HSE06@PBE run on InGaS2 (R3m), sheet, 2 layers finished: calculated E_g = 2.27 eV
GGA-PBEsol run on BrPPbSn (P2/m, monoclinic) finished: calculated E_g = 0.00 eV
HSE06+D3(BJ) run on ordered BiSbSe1.5S0.5Te (Pm, monoclinic), two-dimensional crystal, 2-layer stack finished: calculated E_g = 1.05 eV
HSE06@PBE run on gallium selenide (P-6m2, hexagonal), two-dimensional crystal, 2-layer stack finished: calculated E_g = 2.22 eV; vs observed: GaSe (P-6m2): optical gap = 2.4 eV (film, 2 layers, photoluminescence)
WC run on rock-salt SnTe (Fm-3m), (001) surface, 9.4 Å film finished: calculated E_g = 0.28 eV; vs observed: bulk SnTe (rock salt, Fm-3m): band gap = 0.18 eV
AM05 run on InN6Sc2Y3, thin (010)-oriented layer, ~7 Å thick ({110} of the parent tetragonal lattice), outermost Y replaced by La finished: calculated E_g = 0.32 eV
GGA-PBE run on Pt3Zn, thin (111)-oriented layer, ca. 9 Å thick finished: calculated E_g = 0.00 eV
HSE run on GeN4Si2 (010) (P2_1/m, monoclinic), thickness t = 7.4 Å finished: calculated E_g = 2.30 eV
PW91 run on CuKNb2O6 (R32, rhombohedral) finished: calculated E_g = 0.31 eV
HSE run on ordered Sb2Te2.5Se0.5 (Cm, monoclinic) (remark: doubtful: the gap is so narrow that the bands may be crossed or inverted) finished: calculated E_g = 0.06 eV
HSE06@PBE run on In2AlP3 (P1) finished: calculated E_g = 2.09 eV
PBE+D3(BJ) run on rock-salt lithium chloride (110) (Fm-3m, cubic), thickness t = 3.6 Å finished: calculated E_g = 5.19 eV; vs observed: bulk LiCl (Fm-3m): band gap = 9.5 eV (approximate, exciton absorption not clearly separated, optical absorption)
GW (G0W0@PBE) run on akimotoite (magnesium metasilicate) (R-3, rhombohedral) finished: calculated E_g = 8.82 eV; vs observed: MgSiO3 (enstatite, Pbca): band gap = 8.8 eV (300 K, normal-incidence specular reflectance)
HSE06@PBE run on ferroelectric lithium niobate (R3c, rhombohedral) finished: calculated E_g = 5.45 eV; vs observed: band gap = 4.2 eV (trigonal, single crystal)
mBJ run on ordered CdTe0.25Se0.75 (P-43m, cubic) finished: calculated E_g = 1.72 eV
GGA-PBEsol run on FeS2Se2Ti2 (110) (C2/m, monoclinic), thickness t = 9.7 Å (remark: doubtful) finished: calculated E_g = 0.00 eV
vdW-DF-cx run on CsCl-type BeNi (110), thickness t = 5.5 Å finished: calculated E_g = 0.00 eV
r²SCAN run on CrB-type CaSi (Cmcm), (100) surface, 11.2 Å film finished: calculated E_g = 0.00 eV
r2SCAN+D3(BJ) run on Bi2Sb4Se6Te3 (C2/m, monoclinic), two-dimensional crystal, 2-layer stack finished: calculated E_g = 0.75 eV
HSE06@PBE run on Al2AsGaP2 (010) (Imm2, orthorhombic), thickness t = 5.9 Å finished: calculated E_g = 1.09 eV
GGA-PBE run on Al3Ir (11-20) (P6_3/mmc, hexagonal), thickness t = 6.4 Å finished: calculated E_g = 0.00 eV
r²SCAN run on N4NbTiZr2 (010) (C2/m, monoclinic), thickness t = 4.7 Å finished: calculated E_g = 0.00 eV
HSE06@PBE run on KInTe2 (I4/mcm) finished: calculated E_g = 1.68 eV
PBE+D3(BJ) run on alpha-sodium thiophosphate finished: calculated E_g = 2.22 eV; vs observed: band gap = 4.05 eV (powder, UV-vis diffuse reflectance)
HSE06@PBE run on chalcopyrite silver gallium selenide (110), thickness t = 4.2 Å finished: calculated E_g = 3.17 eV; vs observed: bulk AgGaSe2 (I-42d): band gap = 1.8 eV (powder, optical band gap)
PBE+rVV10L run on RuS2 (Pnnm), (001) surface, 19.8 Å film (remark: doubtful: the gap is so narrow that the bands may be crossed or inverted) finished: calculated E_g = 0.13 eV; vs observed: bulk RuS2 (Pa-3): band gap = 1.3 eV (single crystal, optical)
PBE+D3(BJ) run on ordered BiSb2Te2.5Se0.5 (P3m1, trigonal) finished: calculated E_g = 0.00 eV
GGA-PBE run on nickel, thin (110)-oriented layer, ≈9 Å thick, Ni → Pt substitution at the outermost Ni sites finished: calculated E_g = 0.00 eV
HSE06@PBE run on HfSSe (P2/m, monoclinic) finished: calculated E_g = 1.36 eV
PBE0@PBE run on magnesium germanium nitride (11-20) (P3m1, trigonal), thickness t = 9.6 Å finished: calculated E_g = 2.78 eV; vs observed: MgGeN2 (Pna21): band gap = 4.28 eV (film, optical transmittance)
GGA-PBEsol run on C16 Al2Cu (101), thickness t = 7.6 Å finished: calculated E_g = 0.00 eV; vs observed: bulk Al2Cu (Al2Cu type, I4/mcm): band gap = 0 eV (a metal, no gap)
optB88-vdW run on S3Se5Ti3W (P3m1, trigonal) finished: calculated E_g = 0.00 eV